| crystal | symmetry | system | functional | remark | result | lab value |
|---|---|---|---|---|---|---|
| (110)-oriented NbMo2O6 surface | #102 | - | r2SCAN+U | - | adsorption energy of NH3 on a metal or metalloid ion -1.60 eV | - |
| (10-11)-oriented HfBe2 surface | #191 | - | r2SCAN | - | work function 3.92 eV | - |
| Sb3AsTe6 | #11 | point defect K(i) | a hydrogen-like model (on r2SCAN+rVV10's band mass) | a hydrogen-like estimate | defect's donor level, below the conduction-band bottom 0.00 eV; defect's deepest level, from the nearer band edge 0.00 eV | - |
| chalcopyrite zinc tin arsenide | - | - | r2SCAN | - | volume 25.3 Å³/atom | volume = 25.04 Å³/atom (diffraction) |
| IrIn3 | #62 | - | r2SCAN | - | volume 20.9 Å³/atom | - |
| LaGa2 | #191 | - | r2SCAN+rVV10 | - | shear modulus 60 GPa; Young's modulus 142 GPa | - |
| Pd5Au2Sb | #139 | - | r2SCAN | - | calculated band gap 0.00 eV | - |
| Hf4TiC5 | #87 | - | r2SCAN | - | density 11.31 g/cm³; energy above competing phases 35 meV/atom; cohesive energy 7.88 eV/atom; states at Fermi level 0.12 per eV per atom | - |
| Cu2CdSnSe2S2 | #5 | - | r2SCAN+rVV10 | - | volume 22.5 Å³/atom | - |
| Sc2Co5GaB2 | #127 | - | r2SCAN | - | magnetic moment 0.00 μB/atom | - |
| SrCa2Al2O6 | #166 | - | r2SCAN+rVV10 | - | formation energy -3.29 eV/atom | - |
| Ti2GeO6 | #136 | non-spin-polarized | r2SCAN | - | formation energy -2.79 eV/atom | - |